DFT results

According to Boltzmann equation in r²SCAN, AlC₂P [P4̄m2, #115] (temperature: 300, grain: 20) has a mean lattice thermal conductivity at 300 K by the Boltzmann equation in r2SCAN of 279.39 W/(m K), a lattice thermal conductivity in its worst direction at 300 K by the Boltzmann equation in r2SCAN of 241.96 W/(m K), a ratio of the best direction's lattice thermal conductivity to the worst's at 300 K by the Boltzmann equation in r2SCAN of 1.23, a mean width of the phonons, as a share of their frequency, at 300 K by the Boltzmann equation in r2SCAN of 0.20 %, a share of the lattice thermal conductivity that is tunnelling between modes at 300 K by the Boltzmann equation in r2SCAN of 0.00 % and a mean lattice thermal conductivity in r2SCAN at 300 K in grains of 20 nm of 30.4 W/(m K).

According to r²SCAN, WN2 [P63/mmc] has a net moment of 0.00 μB/atom.

At the r²SCAN level, Co₃P [P4/nmm, #129] shows a volume of 11.1 Å³/atom.

At the PBEsol level, the (031) surface plane of Cr₅C₄N [Amm2, #38] (non-spin-polarized) shows a surface energy of 3.83 J/m2.

At the r²SCAN+rVV10 level, KTiO(NO₃)₃ [P2₁, #4] shows a density of 2.32 g/cm³, an energy above competing phases of 17 meV/atom and a cohesive energy of 4.40 eV/atom.

At the r²SCAN+rVV10 level, Sb₃O₅F₄ [C2/c, #15] shows a spin polarisation of the current, negative for the minority spin of 0.00 %, a root-mean-square Fermi velocity of 4.77 10⁵ m/s, a lowest plasma frequency of any direction of 1.65 eV, a resistivity times mean free path of 46.7 10⁻¹⁶ Ω m², a resistivity times mean free path, along the best axis of 36.9 10⁻¹⁶ Ω m² and a resistivity times mean free path, along the worst axis of 89.9 10⁻¹⁶ Ω m².

At the r²SCAN level, the (110) surface plane of OsIrAl₂ [Fm3̄m, #225] shows a surface energy of 2.65 J/m2.

At the r²SCAN+rVV10 level, La₅Sn₃O [I4/mcm, #140] shows a bulk modulus of 49 GPa.

According to r²SCAN+rVV10, ScOBr [Pnma, #62] has a shear modulus of 18 GPa and a Young's modulus of 45 GPa.

At the r²SCAN, intrinsic part, bands filled at 300 K level, Ba₂Pt₅Hg [P2/m, #10] shows a spin Hall conductivity in r2SCAN of 496 ħ/e S/cm and a spin Hall conductivity in r2SCAN with the spin along its own flow of 769 ħ/e S/cm.

According to r²SCAN, BiF3 [P63/mmc] has a net moment of 0.00 μB/atom.

At the r²SCAN+rVV10 level, orthorhombic BaGe₂ shows a volume of 29.9 Å³/atom. Measurements on BaGe2 (I41/amd) find a volume of 27.93 Å³/atom (diffraction).

According to PBEsol, Re₃OsN [P6₃mc, #186] has an energy of formation of -0.11 eV/atom.

According to r²SCAN+U, the (01-12) surface of MgFe2PdO6 [R3] has a surface energy of 1.40 J/m2.

At the Boltzmann equation in r²SCAN level, half-Heusler ZrPdPb (temperature: 300) shows a mean lattice thermal conductivity at 300 K by the Boltzmann equation in r2SCAN of 10.04 W/(m K), a lattice thermal conductivity in its worst direction at 300 K by the Boltzmann equation in r2SCAN of 10.04 W/(m K), a ratio of the best direction's lattice thermal conductivity to the worst's at 300 K by the Boltzmann equation in r2SCAN of 1.00, a mean width of the phonons, as a share of their frequency, at 300 K by the Boltzmann equation in r2SCAN of 0.58 % and a share of the lattice thermal conductivity that is tunnelling between modes at 300 K by the Boltzmann equation in r2SCAN of 0.47 %.

At the HSE06 level, Y₂Hf₃N₆ [C2/m, #12] (temperature: 300) shows a lattice thermal conductivity in its best direction at 300 K by the Boltzmann equation in HSE06 of 4.80 W/(m K), a mean lattice thermal conductivity with one isotope of each element at 300 K by the Boltzmann equation in HSE06 of 3.98 W/(m K), a share of the heat-carrying phonons' scattering that is by four-phonon collisions at 300 K by the Boltzmann equation in HSE06 of 18.2 %, a free path beyond which half of the heat is carried at 300 K by the Boltzmann equation in HSE06 of 9.3 nm, a lattice thermal conductivity along a at 300 K by the Boltzmann equation in HSE06 of 4.69 W/(m K) and a lattice thermal conductivity along b at 300 K by the Boltzmann equation in HSE06 of 3.46 W/(m K).

At the r²SCAN level, Cs3Ag [Cmcm] (no spin) shows a density of 2.64 g/cm³, a cohesive energy of 1.19 eV/atom and a states at Fermi level of 0.705 per eV per atom.

At the r²SCAN+U level, CuPdO₂ [P4₂/mmc, #131] shows a largest atomic moment of 0.62 μB, a magnetisation of 0.00 T and a lead of parallel spins over the best other order of -52.2 meV per magnetic atom.

At the r²SCAN level, the (213̄1) surface plane of MoSi [P6̄m2, #187] shows a surface energy of 2.46 J/m2.

At the r²SCAN+rVV10 level, Mg₅Zn(NO₃)(OH)₇F₄ [P2₁, #4] shows an energy of formation of -2.05 eV/atom.

At the r²SCAN+rVV10 level, Ta₂Nb₄GaAl₃ [Immm, #71] shows a density of 8.76 g/cm³, an energy above competing phases of 11 meV/atom, a cohesive energy of 6.14 eV/atom and a states at Fermi level of 0.35 per eV per atom.

At the Boltzmann equation in r²SCAN level, Be₂MoO₄ [Pnma, #62] (temperature: 300) shows a mean width of the phonons, as a share of their frequency, at 300 K by the Boltzmann equation in r2SCAN of 2.86 % and a share of the lattice thermal conductivity that is tunnelling between modes at 300 K by the Boltzmann equation in r2SCAN of 9.18 %.

According to HSE06, GaGeNbO₆ [P4̄2₁m, #113] has a volume of 10.3 Å³/atom.

At the r²SCAN level, V₄P₃N [P6₃/mmc, #194] shows a density of 5.37 g/cm³, an energy above competing phases of 75 meV/atom, a cohesive energy of 5.16 eV/atom and a states at Fermi level of 0.45 per eV per atom.